First-principles data

According to HSE06+D3, C2H5NO2 in P21 (at 4 GPa) has a mean atomic volume of 6.8 A^3/atom. In the lab, C2H5NO2 (P21) at ambient pressure shows a volume of 7.91 Å³/atom (294 K, diffraction).
At the r²SCAN+rVV10 level, Kr in Fm-3m (at 4 GPa) shows a mean atomic volume of 31.8 A^3/atom.
According to GGA-PBEsol, Y₃PbC in Pm-3m, no. 221 (under biaxial strain of +1.6% in the (110) plane) has a mean atomic volume of 23.5 A^3/atom.
At the HSEsol+SOC level, CaI₂ in Pnma, no. 62 shows a mean atomic volume of 40.8 A^3/atom.
According to EAM (force field), TaW₄Mo₅ in P4/mmm, no. 123 has a mean atomic volume of 16.0 A^3/atom.
At the MS-PBEl level, Sr2IrCoSi2 in P-4m2 shows a mean atomic volume of 24.3 A^3/atom.
According to r²SCAN, RuNi₄Al₅ in P4/mmm, no. 123 has a mean atomic volume of 12.1 A^3/atom.
According to GGA-PBEsol, AgPSe2 in R-3m has a mean atomic volume of 19.3 A^3/atom.
At the LDA level, AuH₄WNTe₄ in I-4, no. 82 shows a mean atomic volume of 19.5 A^3/atom.
According to LDA, CsCl-type PdAl has a mean atomic volume of 13.8 A^3/atom.
At the HSE06+D3(BJ) level, C₄H₃N₃ in Pc, no. 7 (under an applied pressure of 6 GPa) shows a mean atomic volume of 8.3 A^3/atom. Experimentally, C4H3N3 (Pc) at ambient pressure has a volume of 10.74 Å³/atom (158 K, diffraction).
According to PET-OMAD-S+D3(BJ) (machine-learned potential), beta-PbO in Pbcm, no. 57 (under an applied pressure of 1 GPa) has a mean atomic volume of 17.3 A^3/atom. In experiments on PbO (Pbcm) at ambient pressure, the volume is 19.08 Å³/atom (diffraction).